First-principles data

When PbBi2S4 (Pnma) is measured, the volume is 25.03 Å³/atom (diffraction). Within B3LYP, PbBi2S4 [Pnma] (remark: it relaxed far from the starting structure) is found to have a volume per atom of 28.7 Å^3/atom. Experimentally, Ba3GeS5 (Pnma) has a volume of 27.49 Å³/atom (296 K, diffraction). Ba3GeS5 [Pnma] was studied in B3LYP, where its volume per atom equals 29.6 Å^3/atom. In the lab, UO3 (Pm-3m) shows a volume of 17.82 Å³/atom (diffraction). Within vdW-DF2, β-uranium trioxide is found to have a volume per atom of 16.6 Å^3/atom. LaRh [No. 63] was studied in revPBE+D3, where its volume per atom equals 22.4 Å^3/atom. As measured, NbS2Cl2 (C2/m) has a volume of 21.90 Å³/atom (diffraction). Within r2SCAN meta-GGA, NbS₂Cl₂ [No. 12] is found to have a volume per atom of 23.1 Å^3/atom. In the lab, CuSe3Br (Pmna) shows a volume of 24.80 Å³/atom (diffraction). Within DFT (PBE), CuSe₃Br [No. 53] is found to have a volume per atom of 28.0 Å^3/atom. Experimentally, CsCeCdSe3 (Cmcm) has a volume of 32.91 Å³/atom (153 K, diffraction). CsCeCdSe₃ [No. 63] was studied in rVV10, where its volume per atom equals 33.5 Å^3/atom. In experiments on FeCr2S4 (Fd-3m), the volume is 17.83 Å³/atom (diffraction). Within r²SCAN0, spinel FeCr2S4 [Fd-3m] is found to have a volume per atom of 18.2 Å^3/atom. When Zn3P2S8 (P-4n2) is measured, the volume is 21.31 Å³/atom (diffraction). Within r2SCAN meta-GGA, Zn₃P₂S₈ [No. 118] is found to have a volume per atom of 21.5 Å^3/atom. ErPdBi [No. 216] was studied in BEEF-vdW, where its volume per atom equals 25.5 Å^3/atom. Experiment gives Zr2Co (I4/mcm) a volume of 18.62 Å³/atom (diffraction). Within PET-OMATPES (a learned potential that was trained on r²SCAN), at its own relaxed structure and not DFT's, Zr2Co [I4/mcm] is found to have a volume per atom of 18.3 Å^3/atom. When Nb3Sn (Pm-3n) is measured, the volume is 18.42 Å³/atom (diffraction). A15 niobium-tin [No. 223] was studied in MACE-MPA-0 (a learned potential that was trained on PBE), at its own relaxed structure and not DFT's, where its volume per atom equals 19.0 Å^3/atom. Measurements on MgB4 (Pnma) find a volume of 9.04 Å³/atom (diffraction). Within HSE06 hybrid DFT, magnesium tetraboride [No. 62] is found to have a volume per atom of 8.8 Å^3/atom. In the lab, TlSbS2 (P-1) shows a volume of 26.66 Å³/atom (diffraction). Within DFT (PBEsol), weissbergite (TlSbS2) [P-1] is found to have a volume per atom of 25.8 Å^3/atom. In the lab, In6S7 (P21/m) shows a volume of 22.86 Å³/atom (diffraction). hexaindium heptasulfide [No. 11] was studied in revTPSS, where its volume per atom equals 23.0 Å^3/atom. Experiment gives FeTiO3 (R-3) a volume of 10.53 Å³/atom (diffraction). Within MS2, ilmenite FeTiO3 [R-3] is found to have a volume per atom of 9.5 Å^3/atom. Experimentally, Ag8GeS6 (Pna21) has a volume of 19.99 Å³/atom (diffraction). Within HSE06+D3, argyrodite Ag₈GeS₆ is found to have a volume per atom of 19.1 Å^3/atom. Experiment gives IrO2 (P42/mnm) a volume of 10.68 Å³/atom (diffraction). rutile-type iridium oxide was studied in rVV10, where its volume per atom equals 11.1 Å^3/atom. Measurements on Cu2ZnGeSe4 (I-42m) find a volume of 21.73 Å³/atom (diffraction). stannite copper zinc germanium selenide was studied in r²SCAN+D3, where its volume per atom equals 21.4 Å^3/atom. When CdGeP2 (I-42d) is measured, the volume is 22.15 Å³/atom (diffraction). Within PBE+D3, chalcopyrite cadmium germanium phosphide [No. 122] is found to have a volume per atom of 22.2 Å^3/atom. ErSi2 [P6/mmm] was studied in r2SCAN meta-GGA, where its volume per atom equals 18.5 Å^3/atom. Within AM05, Ti₂AlC MAX phase [No. 194] is found to have a volume per atom of 13.6 Å^3/atom. In the lab, V3Ge (Pm-3n) shows a volume of 13.48 Å³/atom (diffraction). A15 V3Ge [Pm-3n] was studied in revPBE, where its volume per atom equals 13.7 Å^3/atom. Experiment gives CsIO3 (R3m) a volume of 20.37 Å³/atom (296 K, diffraction). cesium iodate [No. 160] was studied in HSEsol, where its volume per atom equals 19.6 Å^3/atom.